DFT results

Calculations on LaIrSn₃ in I4mm with LDA yield a volume of 24.2 Å³/atom.
Calculations on CsRb₂ReO₄ in I4̄ (+1.6% biaxial strain in the (001) plane) with PBEsol yield a volume of 21.8 Å³/atom.
Calculations on NiNbAl₂ in P4/mmm with r2SCAN yield a volume of 14.4 Å³/atom.
Calculations on BaLa₂Hg₃ in P4/mmm with PBEsol yield a volume of 30.2 Å³/atom.
Calculations on Y₂ScCu₃O₆ in C2/m with MACE-MPA-0 (machine-learned potential) yield a volume of 14.9 Å³/atom.
Calculations on Al2B3N5 in I-4m2 with r²SCAN+D4 yield a volume of 7.5 Å³/atom.
Calculations on BaSr₂LaO₄ in Cm with PBEsol yield a volume of 17.5 Å³/atom.
Calculations on ScInAl₂N₄ in P2/m with PBEsol yield a volume of 10.1 Å³/atom.
Calculations on Ta in Im-3m with r2SCAN yield a volume of 18.0 Å³/atom. In the lab, it shows a volume of 18.06 Å³/atom (diffraction).
With r²SCAN+rVV10, we obtain for W₂TiMoTe₈ in Pmm2 a volume of 26.1 Å³/atom.
With r2SCAN, we obtain for IrRh₂Pt in I4̄m2 a volume of 14.2 Å³/atom.
Calculations on CoSi₂Al₆ in P6̄2m with SCAN yield a volume of 15.0 Å³/atom.